## orthorhombic PbAg2PBr in Cmmm, same cell size and shape as K2PbPBr
DFT-PBE results
calculated band gap: 0.00 eV

## cubic lead titanium oxide in Pm-3m
DFT (r2SCAN) results
remark: doubtful
electron effective mass: 0.72 m_e

## orthorhombic Zr2PbBaO6 in Amm2, under biaxial strain of -1% in the (100) plane
PET-OMAD-S+D3(BJ) (machine-learned potential) results
volume: 14.1 Å³/atom

## Na2CrO2 in Immm
DFT-PBEsol results
magnetic moment: 0.66 μB/atom

## beta-Y2Si2O7 in C2/m
DFT-PBE results
hole mass (harmonic mean over directions): 2.683 m_e

## orthorhombic LaBCO, under biaxial strain of +2% in the (001) plane
PET-MAD-S 1.6 (machine-learned potential) results
energy relative to the unstrained cell: 8.769 meV/atom
mean in-plane stress, positive in tension: 4.985 GPa

## PtTi in P4/mmm, on the lattice of PtFe
DFT-PBEsol results
density of states within about 0.4 eV of the Fermi level: 1.069 states/eV per atom

## orthorhombic In4Au in Ccce
PET-MAD-S 1.6 (machine-learned potential) results
volume: 24.6 Å³/atom

## hexagonal potassium iodide in P63/mmc, P = 3 GPa
MACE-MPA-0 (machine-learned potential) results
volume: 38.3 Å³/atom
measured: KI (Fm-3m) at ambient pressure: volume 44.09 Å³/atom (diffraction)

## tetragonal NbHfN2 in P4/mmm
DFT-PBEsol results
density of states within about 0.2 eV of the Fermi level: 0.440 states/eV per atom
mean Fermi velocity: 8.397 10⁵ m/s

## tetragonal AlCuPt2 in P4/mmm
DFT-PBEsol results
density of states within about 0.2 eV of the Fermi level: 0.181 states/eV per atom
mean Fermi velocity: 6.110 10⁵ m/s

## monoclinic SnGaInO5 in P2/m, under biaxial strain of -3% in the (001) plane
PET-MAD-S 1.6 (machine-learned potential) results
energy relative to the unstrained cell: 19.61 meV/atom
mean in-plane stress, positive in tension: -8.050 GPa

## orthorhombic HfSi2O6 in C222
hybrid DFT (HSE06) results
calculated band gap: 6.70 eV

## hexagonal MoTiN2 in P-6m2, under biaxial strain of +1.6% in the (0001) plane
CHGNet 0.3.0 (machine-learned potential) results
energy relative to the unstrained cell: 6.221 meV/atom
mean in-plane stress, positive in tension: 5.989 GPa

## trigonal Zr2Hf3S5Te5 in P3m1, under biaxial strain of +0.5% in the (0001) plane
r²SCAN+D3(BJ) results
strain normal to the (0001) plane: -0.289 %

## W3MoO12 in P4, -3% biaxial strain in the (001) plane
PET-OMAD-S (machine-learned potential) results
lowest optical phonon at the zone centre (negative if imaginary): -41.25 cm⁻¹

## A15 Mo3Pt in Pm-3n, +1% biaxial strain in the (111) plane
EAM (force field) results
volume: 16.2 Å³/atom
measured: unstrained Mo3Pt (Pm-3n): volume 15.50 Å³/atom (diffraction)

## cubic Pd2Cr4B in Fd-3m
DFT-PBE results
largest spin moment on one atom: 2.350 μB

## monoclinic NbV2TiO8 in C2/m
BLYP results
density of states within about 0.4 eV of the Fermi level: 0.471 states/eV per atom
spin polarisation near the Fermi level: 92.28 %
largest spin moment on one atom: 1.337 μB

## trigonal MoWS2Se2 in P3m1
GLLB-SC results
electron effective mass: 0.58 m_e

## Gd5Ni6Ga11 in Cmmm
PBE+U results
largest spin moment on one atom: 6.920 μB

## trigonal Ge2Sc2Te5 in P3m1
DFT (r2SCAN) results
density of states within about 0.4 eV of the Fermi level: 0.195 states/eV per atom

## In2NiSn in P3m1, at 4 GPa
DFT-PBE results
density of states within about 0.2 eV of the Fermi level: 0.514 states/eV per atom

## ScAlN2 in R-3m
DFT-PBEsol results
lowest optical phonon at the zone centre (negative if imaginary): 217.3 cm⁻¹
mean electronic relative permittivity: 8.108

## Ti4CN in I-4m2, +1% biaxial strain in the (001) plane, other dimensions held
rev-vdW-DF2 results
density of states within about 0.2 eV of the Fermi level: 0.547 states/eV per atom

## cubic argentous oxide
DFT-PBEsol results
lowest optical phonon at the zone centre (negative if imaginary): 43.89 cm⁻¹

## cubic In4ZnMgO8 in F-43m
DFT-PBEsol results
density: 6.285 g/cm³
mean distance to the nearest neighbour: 2.070 Å
lattice constant a: 8.944 Å
mean distance from the In site to its 6 nearest neighbours: 2.185 Å

## monoclinic Cr4Y2Ba6O15 in C2
PBE+U results
formation energy: -2.90 eV/atom

## tetragonal GaScLa2O6 in P4/mmm
MACE-MPA-0 (machine-learned potential) results
remark: without LO-TO splitting
highest zone-center phonon: 711 cm-1

## rhombohedral BFO in R3c, under biaxial strain of +1.5% in the (0001) plane
DFT-PBEsol results
volume: 12.3 Å³/atom
measured: unstrained BiFeO3 (R3c): volume 12.40 Å³/atom (10 K, diffraction)

## tetragonal lead zirconate titanate 50/50 in I4/m
MACE-MPA-0 (machine-learned potential) results
volume: 13.6 Å³/atom

## VMo3N4 in P-3m1, +2% biaxial strain in the (0001) plane
DFT-PBEsol results
volume: 9.8 Å³/atom